vacancy-ordered double perovskite Cs2SnCl6 (Fm-3m), Ba substituting for Cs, 1 in 8 by SevenNet-0 (machine-learned potential) → substitutional energy -2.01 eV
orthorhombic HfO8Sn3 (Immm, #71) by rSCAN (remark: doubtful: it includes the strain energy of another functional's geometry) → enthalpy of formation -2.36 eV per atom
(11-20)-oriented alpha-Ti surface, 5.8 Å film by DFT (PBE) → work function Φ 3.19 eV; vs observed: Ti (P63/mmc): work function 4.1 eV (photoelectric)
trigonal HfSe2Te2Zr (P3m1, #156), neutral Vac_Se (next to 3 Zr), 24-atom cell, from the pure elements by r2SCAN+D3(BJ) → defect formation energy 4.06 eV
monoclinic Cd2Ni3Sn2 (C2/m, #12), In_Sn, 10% In by DFT (PBE) → electronic density of states near the Fermi level (within about 0.4 eV) 0.615 states/eV per atom
rhombohedral I4PbSn (R-3m, #166), Te_I (next to 3 Pb), 6.25% Te by HSE06 hybrid DFT (remark: doubtful: the moment doesn't fit the electron count, so bands are partly filled on this k-mesh) → calculated largest eigenvalue gap in the neighborhood of the Fermi level 2.154 eV, calculated E_LUMO − E_HOMO 0.000 eV, net magnetic moment of the simulation cell (spin only) 0.749 μB, max. atomic spin moment m_s 0.221 μB
(11-20)-oriented rhombohedral CdHgSTe surface (R3m, #160), 8.7 Å film by DFT (PBEsol) → mean nearest-neighbor separation 2.566 Å, geometric slab thickness excluding atomic radii 7.582 Å, minimum nearest-neighbour distance 2.483 Å
GeS2, Ga substituting for Ge in a sheet, 25% Ga by PBEsol+D3(BJ) → work function Φ 5.63 eV
(1 1 0)-oriented tetragonal NbO4V surface (I41md, #109), 7.0 Å film by r2SCAN meta-GGA → calculated band gap 0.00 eV
2H-WSSe (P63mc), sheet, 1 layer by rSCAN → calculated direct band gap 1.920 eV; vs observed: WSSe (alloy, P63/mmc): optical gap 1.77 eV (1 layer, micro-photoluminescence peak)
HfZrO4 (C2/m) by HSE06 hybrid DFT → calculated largest eigenvalue gap in the neighborhood of the Fermi level 5.799 eV, calculated E_LUMO − E_HOMO 5.799 eV
(11-20)-oriented hexagonal AlV surface (P-6m2, #187), 6.8 Å film by DFT (PBE) (remark: doubtful: it includes the strain energy of another functional's geometry) → E_surf 1.95 J/m^2